First-principles data

We ran GW (G0W0@r2SCAN) on CdS (P3m1, #156) (constrained to the HgS lattice) and found that its calculated energy gap is 2.08 eV. Measurements on unstrained CdS (P63mc) find a band gap of 2.58 eV (at 1.3 K).

When TaNb2Co2Al7 (Cm) (-1.5% uniaxial strain along [010]) is calculated with DFT-PBEsol, the density of electronic states g(E) within roughly 0.4 eV on either side of the Fermi level is 0.664 states/eV per atom, the strain energy is 3.334 meV atom⁻¹ and the stress along the uniaxial loading direction (positive for tension) is -4.705 GPa.

When Ag9Cu3Sn4 (Pm, #6) (biaxially strained by -1.5% in the (010) plane) is calculated with DFT-PBEsol (remark: doubtful), the strain energy is 3.898 meV atom⁻¹.

We ran DFT-PBEsol on Pb2Zr3O8 (C2/m, #12) (biaxially strained by +1.5% in the (010) plane) and found that its V/N is 15.9 Å³ per atom.

When NbVB6 (Cm, #8) is calculated with DFT (LDA) (remark: doubtful: it includes the strain energy of another functional's geometry), the ΔHf is -0.47 eV atom⁻¹.

We ran PET-MAD-S 1.6 (machine-learned potential) on ordered Cd0.5Hg0.5S0.25Se0.75 (R3m, #160) and found that its ΔHf is -0.52 eV atom⁻¹.

When CsCu2P (I41/amd, #141) (P = 2 GPa) is calculated with DFT-PBEsol, the hole eff. mass (directional harmonic avg.) is 0.728 m_e.

We ran AM05 on Ni3In2 (Fddd) and found that its calculated energy gap is 0.00 eV.

We ran DFT-r2SCAN on Ba3Mn2O5 (Immm, #71) (constrained to the Ba3Cu2O5 lattice) and found that its net spin moment is 0.71 μB per atom.

We ran DFT-HSE06 on FeIr7 (Fm-3m, #225) and found that its V/N is 13.9 Å³ per atom.

We ran DFT-r2SCAN on beta-SrSi2 (I41/amd, #141) and found that its density of electronic states g(E) within roughly 0.2 eV on either side of the Fermi level is 0.272 states/eV per atom.

When Ti2SnSe6 (P-31m, #162) (P = 2 GPa) is calculated with r2SCAN+D3(BJ), the V/N is 22.3 Å³ per atom.

When Ca3Mg (Cmcm, #63) (+0.75% uniaxial strain parallel to [001]) is calculated with DFT-r2SCAN, the cell parameter a is 4.032 angstrom, the unit cell dimension b is 14.21 angstrom, the c is 10.70 angstrom, the calculated density is 1.566 g/cm3, the avg. NN distance rNN is 3.436 angstrom and the smallest first-neighbour distance of calcium is 3.430 angstrom.

We ran DFT (LDA) on RuRhFe2P4 (Pm, #6) and found that its net spin moment is 0.00 μB per atom.

We ran PET-OMAD-S+D3(BJ) (machine-learned potential) on C8H6I4 (P-1, #2) and found that its V/N is 15.1 Å³ per atom.

When HoBi2O4I (P4/mmm, #123) is calculated with DFT-PBEsol, the V/N is 18.0 Å³ per atom. Measurements on it find a volume of 18.15 Å³/atom (diffraction).

When AuIn3P2Te2 (P-4m2, #115) is calculated with DFT-r2SCAN, the Voigt–Reuss–Hill shear modulus is 22.10 GPa, the aggregate Young's modulus Y (VRH) is 58.71 GPa, the C11 is 90.24 GPa, the C12 is 32.50 GPa, the C13 is 47.56 GPa and the C33 is 77.95 GPa.

We ran DFT-PBEsol on MgZn2Bi2 (P-3m1, #164) (remark: without LO-TO splitting) and found that its ω_max(Γ) is 170 cm⁻¹.

We ran DFT-PBEsol on Na4ZnAs2 (R-3m, #166) and found that its conduction-band effective mass is 0.15 m_e.

We ran DFT-HSE06 on LaSbO4 (I41/a, #88) (remark: doubtful) and found that its hole eff. mass (directional harmonic avg.) is 1.267 m_e.

When tetragonal CHN (I4mm, #107) (P = 1 GPa) is calculated with vdW-DF-cx, the min. optical phonon freq. at Γ (imag. as negative) is 260.0 cm⁻¹.

When ordered Mg0.4Cd0.4Zn0.2Te (Imm2, #44) is calculated with DFT-PBEsol (remark: without LO-TO splitting), the ω_max(Γ) is 285 cm⁻¹.

When C6H10N2O4 (Ibam, #72) (P = 3 GPa) is calculated with rVV10, the min. optical phonon freq. at Γ (imag. as negative) is 85.77 cm⁻¹.

We ran mBJ on ordered Ba0.25Ca0.75O (Cmmm, #65) and found that its calculated energy gap is 4.29 eV.